Hg2Zn2S3Se (space group Pm, monoclinic) was studied in PBEsol, where its computed widest band gap in the vicinity of the Fermi level equals 0.253 eV and its computed electronic gap between occupied and empty levels equals 0.253 eV.
In experiments on undoped CaIn2O4 (orthorhombic, Pnma), the band gap is 3.88 eV (powder, diffuse reflectance). Within AM05, F substituting for O (next to 2 Ca and 3 In) in CaIn2O4 (space group Cmcm) (1 in 16) is found to have a computed widest band gap in the vicinity of the Fermi level of 1.500 eV and a computed electronic gap between occupied and empty levels of 0.000 eV.